Calculated properties

When ZrTa<sub>3</sub>Si<sub>8</sub> (Amm2, no. 38) is calculated with SevenNet-l3i5 (machine-learned potential), the volume is 15.5 Å³ per atom.
We ran PBEsol on Li<sub>2</sub>TaNbO<sub>6</sub> (R3, no. 146) (+2.25% biaxial strain in the (11-20) plane, other dimensions held) and found that its electron effective mass is 1.03 electron masses.
When Zn<sub>2</sub>SeTe (R-3m, no. 166) is calculated with MACE-MPA-0 (machine-learned potential), the shear modulus (Hill average) is 27.90 GPa, the Young's modulus (Hill average) is 72.24 GPa, the elastic constant C11 is 93.02 GPa, the elastic constant C12 is 40.08 GPa, the elastic constant C13 is 40.38 GPa and the elastic constant C33 is 100.0 GPa.
We ran PBE on TiPtP<sub>2</sub>Cl<sub>2</sub> (P2/m, no. 10) and found that its volume is 20.2 Å³ per atom.
We ran PBE on Sr2TiNbO6 (P4/mmm) and found that its density is 5.322 g/cm³, its mean distance to the nearest neighbour is 2.149 Å, its lattice constant a is 4.007 Å, its lattice constant c is 8.006 Å and its mean distance from the Ti site to its 6 nearest neighbours is 2.000 Å.
When Zr2Mo2Si3Ge (Pm) (on the lattice of Zr2Ta2Si3Ge) is calculated with PBE, the density of states within about 0.2 eV of the Fermi level is 0.728 states/eV per atom.
We ran GLLB-SC on 14H-SiC (P3m1) (+0.5% biaxial strain in the (10-10) plane) and found that its calculated band gap is 3.01 eV. Experimentally, unstrained SiC (α (hexagonal), P63mc) has a band gap of 3.0 eV.
We ran PBE on InGaO<sub>3</sub> (Cm, no. 8) (+1% uniaxial strain along [010]) (remark: doubtful) and found that its hole mass (harmonic mean over directions) is 4.629 m_e.
When ReAuZn2 (P4/mmm) is calculated with PET-OMat-S (machine-learned potential), the formation energy is 0.10 eV per atom.
When TiS<sub>2</sub> (P4<sub>2</sub>/nmc, no. 137) is calculated with LDA, the calculated band gap is 0.00 eV. In experiments on TiS2 (CdI2 type, P-3m1), the band gap is 0.3 eV (single crystal).
When ScLaCrGa6 (F-43m) is calculated with PET-OMat-S (machine-learned potential), the lowest optical phonon at the zone centre (negative if imaginary) is 77.94 cm⁻¹.
We ran PBEsol on MgZnO2 (Pmn21) (+1% biaxial strain in the (001) plane) and found that its volume is 12.0 Å³ per atom.
We ran GFN1-xTB (tight binding) on In<sub>4</sub>PAs<sub>3</sub> (P3m1, no. 156) and found that its shear modulus (Hill average) is 16.73 GPa, its Young's modulus (Hill average) is 45.68 GPa, its elastic constant C11 is 79.95 GPa, its elastic constant C12 is 46.14 GPa, its elastic constant C13 is 38.90 GPa and its elastic constant C33 is 100.6 GPa.
We ran PBEsol on Pt<sub>6</sub>TiSi<sub>2</sub> (P-6, no. 174) (-3% biaxial strain in the (0001) plane) and found that its density of states within about 0.2 eV of the Fermi level is 0.221 states/eV per atom, its energy relative to the unstrained cell is 15.18 meV/atom and its mean in-plane stress, positive in tension is -5.764 GPa.
When YAuOTe (P3m1, no. 156) is calculated with LDA (VWN), the density of states within about 0.2 eV of the Fermi level is 0.324 states/eV per atom and the mean Fermi velocity is 2.928 10⁵ m/s.
We ran PBE+D3(BJ) on 3R-MoS<sub>2</sub> and found that its elastic constant C33 is 58.12 GPa, its elastic constant C44 is 23.47 GPa and its Poisson's ratio (Hill average) is 0.205. Measurements on it find a C33 of 48.3 GPa (extrapolated to the bulk, at room temperature, by Raman spectroscopy of interlayer modes, on thin flakes of 2 to 13 layers) and a C44 of 16.9 GPa (3-layer polytype, Raman interlayer shear modes).